r2SCANh run on CuZn23Mo7TcN32 in Cm, no spin finished: volume = 12 Å³ per atom
r2SCAN run on Na7SrAl8O15N in P1 finished: volume = 13 Å³ per atom
r2SCAN run on Ac4Bi2O in I4/mmm finished: volume = 34 Å³ per atom
r2SCAN+rVV10 run on Ca6Ga2As2Se5 in R-3m finished: volume = 25 Å³ per atom
r2SCAN run on Tl2Zn3S4 in C222 finished: volume = 23 Å³ per atom
PBEsol run on TaWAu in P4/nmm finished: volume = 17 Å³ per atom
HSE06 run on tetragonal zircon BiVO4 finished: volume = 14 Å³ per atom [measured: volume = 14.63 Å³/atom (diffraction)]
r2SCAN run on ZrSiSe in I4/mmm finished: volume = 20 Å³ per atom [measured: ZrSiSe (P4/nmm): volume = 18.30 Å³/atom (diffraction)]